{"compound": "LiZnBiS4", "space_group": "I-4", "system": "at 0.5 GPa", "method": "HSE06", "calculated energy gap [eV]": 1.6}
{"compound": "BeTe₄Zn₃", "space_group": "Cm, no. 8", "method": "PBE0@PBE", "calculated energy gap [eV]": 3.1}
{"compound": "CdZrSb2", "space_group": "R3m", "system": "on the lattice of CdTiSb2", "method": "PBEsol", "calculated energy gap [eV]": 0.0}
{"compound": "Hf₂S₈TiZr", "space_group": "C222, no. 21", "system": "+3% [001] uniaxial strain, lateral dimensions fixed", "method": "PBEsol", "calculated energy gap [eV]": 0.2}
{"compound": "TiSnTaTe6", "system": "sheet", "method": "LDA", "calculated energy gap [eV]": 0.0}
{"compound": "ordered Sn₀.₂₅Si₀.₇₅C", "space_group": "P4̄3m, no. 215", "system": "under uniaxial strain of -0.8% in the [111] direction", "method": "r2SCAN", "calculated energy gap [eV]": 2.0}
{"compound": "AlGa2N3", "space_group": "Cmc21", "system": "+2.4% uniaxial strain along [010]", "experiment": "AlGa2N3 (alloy, P63mc): band gap = 4.09 eV (film, photoluminescence peak)", "method": "HSE06@PBE", "calculated energy gap [eV]": 3.9}
{"compound": "ordered Ga₀.₅Sc₀.₅N", "space_group": "P3m1, no. 156", "method": "PBE0", "calculated energy gap [eV]": 4.2}
{"compound": "AlN", "system": "sheet", "method": "HSE06@PBE", "calculated energy gap [eV]": 4.1}
{"compound": "CNb", "space_group": "P6₃/mmc, no. 194", "experiment": "CNb (Fm-3m): band gap = 0 eV (a metal, no gap)", "method": "LAK", "calculated energy gap [eV]": 0.0}
{"compound": "PbSnO2", "system": "sheet, +2% uniaxial strain in its plane, at right angles to a shortest lattice vector", "method": "LDA", "remark": "doubtful: the k-points may have missed a band edge, or a crossing of bands", "calculated energy gap [eV]": 2.6}
{"compound": "ordered WSe₀.₅Te₁.₅", "space_group": "P3m1, no. 156", "system": "P3m1-ordered, unlike-pair fraction 7%", "method": "HSE06", "calculated energy gap [eV]": 1.2}
{"compound": "CuGaSTe", "space_group": "R3m, no. 160", "system": "under uniaxial strain of +2% in the [0001] direction", "method": "PBEsol+D3(BJ)", "remark": "doubtful: so small a gap may close between the k-points", "calculated energy gap [eV]": 0.1}
{"compound": "AuGaMg", "space_group": "P6̄2m, no. 189", "system": "biaxially strained by +2% in the (112̄0) plane, cell otherwise fixed", "method": "LDA", "calculated energy gap [eV]": 0.0}
{"compound": "cubic CsO4Cl", "space_group": "F-43m", "method": "GW (G0W0@PBE)", "calculated energy gap [eV]": 8.5}
{"compound": "alpha-P₂Zn₃", "system": "biaxially strained by +1.6% in the (001) plane", "experiment": "unstrained P2Zn3 (P42/nmc): band gap = 1.5 eV", "method": "HSE06@PBE", "calculated energy gap [eV]": 0.8}
{"compound": "Be", "space_group": "P63/mmc", "system": "-1.6% biaxial strain in the (0001) plane", "experiment": "unstrained Be (P63/mmc): band gap = 0 eV (a metal, no gap)", "method": "optB86b-vdW", "calculated energy gap [eV]": 0.0}
{"compound": "As₂GaIn₅N₄", "space_group": "P31m, no. 157", "method": "PBE0", "calculated energy gap [eV]": 0.6}
{"compound": "CoB", "space_group": "Cmcm", "system": "-1.2% uniaxial strain along [100]", "experiment": "unstrained CoB (Pnma): band gap = 0 eV (a metal, no gap)", "method": "LDA", "calculated energy gap [eV]": 0.0}
{"compound": "CaO₆PbTi₂", "space_group": "P4/mmm, no. 123", "method": "LDA", "calculated energy gap [eV]": 1.8}
{"compound": "ordered SnS₁.₅Se₀.₅", "space_group": "P3̄m1, no. 164", "method": "r2SCAN+D3(BJ)", "calculated energy gap [eV]": 0.0}
{"compound": "K2Se3", "space_group": "Cmc21", "method": "HSE06@PBE", "calculated energy gap [eV]": 1.3}
{"compound": "BaZrTi2O7", "space_group": "Imma", "method": "r2SCAN", "calculated energy gap [eV]": 2.9}
{"compound": "thenardite (Na2SO4)", "space_group": "Fddd", "method": "r2SCAN+D4", "calculated energy gap [eV]": 6.0}
{"compound": "C15 Mo₂Zr", "space_group": "Fd3̄m, no. 227", "system": "under uniaxial strain of -0.8% in the [110] direction", "experiment": "unstrained Mo2Zr (Laves, Fd-3m): band gap = 0 eV (a metal, no gap)", "method": "r2SCAN+rVV10", "calculated energy gap [eV]": 0.0}
{"compound": "O₄SeV", "space_group": "P2₁/c, no. 14", "system": "collinear AFM, moments changing sign from one (010) plane to the next", "method": "r2SCAN", "remark": "doubtful", "calculated energy gap [eV]": 1.3}
{"compound": "AlGa2P3O12", "space_group": "C2", "method": "HSE06@PBE", "calculated energy gap [eV]": 6.5}
{"compound": "ordered Ge₁.₅Si₁.₅N₄", "space_group": "Pm, no. 6", "system": "under uniaxial strain of +3% in the [100] direction", "method": "HSE06@PBE", "calculated energy gap [eV]": 4.4}
{"compound": "ordered WSe₁.₇₅Te₀.₂₅", "space_group": "P3m1, no. 156", "system": "biaxially strained by -1.2% in the (0001) plane", "method": "revPBE", "calculated energy gap [eV]": 0.7}
{"compound": "MoCoCuAl6", "space_group": "I4mm", "method": "LDA", "calculated energy gap [eV]": 0.0}
{"compound": "cubic O₃SrTi", "space_group": "Pm3̄m, no. 221", "system": "under uniaxial strain of +2.25% in the [111] direction", "experiment": "unstrained O3SrTi (perovskite, Pm-3m): band gap = 3.25 eV (indirect)", "method": "WC", "calculated energy gap [eV]": 1.7}
{"compound": "wurtzite SeZn", "experiment": "band gap = 2.83 eV (wurtzite)", "method": "r2SCAN+D3(BJ)", "calculated energy gap [eV]": 2.0}